How well do first-principles methods describe Te4O9 (R-3)?

Lattice constant c: calculated: rev-vdW-DF2 14.39 Å; r2SCAN+D3(BJ) 14.49 Å; r2SCAN+rVV10 14.46 Å | expt.: 14.486 Å (single crystal, X-ray diffraction)
Lattice constant a: calculated: r2SCAN+rVV10 9.314 Å; rev-vdW-DF2 9.401 Å; r2SCAN+D3(BJ) 9.314 Å | expt.: 9.32 Å (single crystal, X-ray diffraction)
Density: calculated: HSE06+D3 6.08 g/cm³; r2SCAN+D4 5.92 g/cm³; r2SCAN+rVV10 5.98 g/cm³; r2SCAN+D3(BJ) 5.94 g/cm³; r²SCAN 5.75 g/cm³ | expt.: 5.9 g/cm³ (single crystal)
Volume: calculated: MACE-MPA-0+D3(BJ) (machine-learned potential) 14.39 Å³/atom; r2SCAN+D4 14.12 Å³/atom; rVV10 14.51 Å³/atom; r²SCAN 14.54 Å³/atom; r2SCAN+rVV10 13.97 Å³/atom; r2SCAN+D3(BJ) 14.07 Å³/atom; HSE06+D3 13.75 Å³/atom | expt.: 13.97 Å³/atom (diffraction)